Simulation summary

Si6 V1 W2 (space group No. 21) by PET-OMat-S (machine-learned potential) => enthalpy of formation -0.4 eV per atom
Ca1 Rh2 Sr1 Zn1 (space group No. 44) by HSE => V/N 21 Å³/atom
rutile PbO$_2$, -1.2% biaxial strain in the (100) plane by r²SCAN => V/N 14 Å³/atom; vs observed: unstrained PbO2 (P42/mnm): volume 13.88 Å³/atom (diffraction)
wurtzite-kesterite Ag$_2$ZnSiS$_4$, -3% uniaxial strain along [001] by HISS (remark: without LO-TO splitting) => highest Γ-point phonon frequency 553 cm⁻¹
Cd2Zn2S3Se (space group Amm2) by Stillinger-Weber (force field) (remark: without LO-TO splitting) => highest Γ-point phonon frequency 436 cm⁻¹
Al2 As3 In2 N1 (space group No. 115) by BEEF-vdW => V/N 23 Å³/atom
ε-Fe, -1.5% biaxial strain in the (11-20) plane by r²SCAN => lowest optical phonon frequency at Γ (imaginary shown as negative) 252.8 cm⁻¹
Al1 Lu1 O3 (space group No. 74) by HSE => lattice parameter a 5.172 Å, cell parameter along the b axis 7.419 Å, unit-cell edge length c 5.190 Å, ρ$_{calc}$ 8.335 g cm⁻³, avg. NN distance r$_{NN}$ 1.947 Å; vs observed: Al1 Lu1 O3 (perovskite, Pnma): density 8.3 g/cm³ (single crystal, Ce-activated)
Al2 Te3 (space group No. 44) by HISS => calculated E$_g$ (direct) 2.003 eV; vs observed: Al2 Te3 (hexagonal, P63mc): band gap 2.2 eV
Be2 Cd1 S2 Se1 (space group No. 44) by HSE => calculated E$_g$ (direct) 2.647 eV
Al4 Ru1 Sc5 (space group No. 123) by PET-MAD-S 1.6 (machine-learned potential) => B$_0$ 84 GPa
ordered Lu$_2$CS$_{0.5}$Se$_{0.5}$ (space group No. 187), on the lattice of Sc4C2SSe by DFT-LDA (remark: doubtful: the average over energy may be far from the value at the Fermi level itself, and can even change the other way) => density of states within about 0.2 eV of the Fermi energy 0.123 states/eV per atom